Simulation summary

CuC2N3 (space group Cmcm), Sc substituting for Cu, 1 in 6 by rVV10 → calculated largest gap near EF 1.048 eV, calculated energy separation between the highest filled and lowest empty states 0.000 eV
Ti2C (space group I41/amd), Ga incorporated on the Ti sublattice (Ga_Ti), 1 out of 16 by r2SCAN → DOS near EF (about ±0.4 eV) 0.528 states/eV per atom
Mn2CoNi5 (space group P4/mmm), neutral Mn vacancy (V_Mn) (next to 4 Co and 8 Ni), supercell size: 32 atoms, reference: pure elements by SevenNet-0 (machine-learned potential) → formation energy E_f 1.56 eV
Si13C (space group Imm2), neutral Si self-interstitial (Si_i), C-rich case, periodic cell with 28 atoms by rMS-RPBEl (remark: doubtful: it includes the strain energy of another functional's geometry) → formation energy E_f 1.98 eV
(11-20)-oriented β-Nb2C surface, 10.8 Å thin film by HISS → DOS near EF (about ±0.2 eV) 0.408 states/eV per atom
UPtSn (space group P-62m), (10-10) surface, 6.3 Å film by PBEsol → avg. NN distance rNN 2.778 angstrom, geometric slab thickness excluding atomic radii 4.644 angstrom, minimum distance between any two atoms 2.731 angstrom
La6RhSn2 (space group P-62m) by HSE06 (remark: doubtful: it includes the strain energy of another functional's geometry) → formation enthalpy -0.69 eV atom⁻¹
CsRb3Zn2Sn2 (space group Pm) by r2SCAN → cell parameter a 6.882 angstrom, unit-cell parameter b 6.805 angstrom, c 7.359 angstrom
(11-20)-oriented RbMoTeO6 surface (space group P312), 10.7 Å thin film by TM → VBM depth below vacuum 7.15 eV
Mn2SbVO6 (space group P21/c) by HSE06 (remark: not the ground state) → calculated VBM–CBM gap 2.81 eV
GaSi3C3N (space group Pm) by LDA → volume 10.4 Å³ per atom
Y4S3O4 (space group Amm2), N incorporated on the O sublattice (N_O) (site 2 of 3), 1 out of 12 by r2SCAN (remark: doubtful: the moment doesn't fit the electron count, so bands are partly filled on this k-mesh) → total spin moment ms of the cell 0.600 Bohr magnetons, maximum site-projected spin moment 0.327 Bohr magnetons
HfTi4Se8Te2 (space group P-3m1), neutral H interstitial defect (H_i), supercell size: 45 atoms, reference: pure elements by r2SCAN+SOC (remark: doubtful: it includes the strain energy of another functional's geometry) → formation energy E_f 0.52 eV
Ni5Ga3 (space group Cmmm) by r2SCAN → cell parameter a 6.684 angstrom, unit-cell parameter b 7.441 angstrom, c 3.698 angstrom [experimental value: a = 6.72, b = 7.53, c = 3.77 Å (diffraction, on the paper's own axes)]
W4SeS7 (space group Cm) by OFR2 (remark: doubtful: it includes the strain energy of another functional's geometry) → mixing enthalpy with respect to P63/mmc WSe2 and P63/mmc WS2 2.300 meV per atom
Li2AgAsSe3S (space group Cm) by HSE06 → calculated VBM–CBM gap 2.07 eV